Calculated properties

We ran HISS on AlSiO3 (space group P-31m) and found that its m_h* (harmonic average over directions) is 0.816 m₀, its polycrystalline shear modulus in the Voigt-Reuss-Hill approximation is 102.7 GPa, its E_Hill is 258.1 GPa, its stiffness matrix element C11 is 404.8 GPa, its stiffness matrix element C12 is 105.8 GPa and its stiffness matrix element C13 is 80.95 GPa.
We ran DFT-LDA on Zn3Hg2Te5 (space group R3m) (remark: doubtful: the gap is so narrow that the bands may be inverted) and found that its m_h* (harmonic average over directions) is 0.070 m₀.
When VRuO4 (space group Cmmm) (keeping the TaRuO4 lattice) is calculated with HSE, the lowest optical phonon frequency at Γ (imaginary shown as negative) is -272.5 cm-1.
We ran PBEsol+U on TaVIr2O8 (space group Immm) and found that its theoretical bandgap energy is 0.00 eV.
When Ga5As4Sb (space group I-4m2) is calculated with AM05 (remark: doubtful: the gap is so narrow that the bands may be crossed or inverted), the theoretical bandgap energy is 0.14 eV.
In the lab, MgTe (P63mc) shows a volume of 33.00 Å³/atom (diffraction). When magnesium telluride (space group P4/nmm) is calculated with MACE-MPA-0+D3(BJ) (machine-learned potential) (remark: doubtful: it relaxed to a cell whose proportions differ from the given one's by over 8%), the atomic volume is 29.3 Å3/atom.
When Ga2B4N3P3 (space group C222) is calculated with CAM-B3LYP, the theoretical bandgap energy is 3.88 eV.
When magnesium silver antimonide (space group P6_3mc) is calculated with DFT-LDA, the electronic density of states near the Fermi level (within about 0.2 eV) is 0.158 states/eV per atom.
When MgCdO2 (space group R-3m) (under biaxial strain of +2% in the (0001) plane, other dimensions fixed) is calculated with r²SCAN, the theoretical bandgap energy is 1.82 eV.
We ran r2SCAN+D3(BJ) on ZnCd3O2S2 (space group C2) and found that its CBM effective mass is 0.12 m₀.
When MgTiRhTl (space group F-43m) is calculated with GGA-PBEsol, the m_h* (harmonic average over directions) is 0.857 m₀, the polycrystalline shear modulus in the Voigt-Reuss-Hill approximation is 19.25 GPa, the E_Hill is 54.98 GPa, the stiffness matrix element C11 is 132.8 GPa and the stiffness matrix element C12 is 124.6 GPa.
We ran SOGGA on IrPt3 (space group I4/mmm) and found that its E_form is 0.07 eV atom⁻¹.
We ran HSE on Ta3Co3Rh2 (space group Amm2) and found that its atomic volume is 13.8 Å3/atom.
We ran GGA-PBEsol on Cs2AlCl5 (space group I4mm) and found that its stiffness matrix element C33 is 17.45 GPa, its stiffness matrix element C44 is 7.15 GPa, its VRH Poisson's ratio is 0.294, its isotropic aggregate V_P is 2.482 km s⁻¹, its v_t (polycrystal) is 1.341 km s⁻¹ and its Debye temperature from elastic constants is 138.7 K.
When HfNiAs (space group P63/mmc) is calculated with r²SCAN, the atomic volume is 15.6 Å3/atom.
When Sc3SbGa4O12 (space group P2) is calculated with r²SCAN, the atomic volume is 12.0 Å3/atom.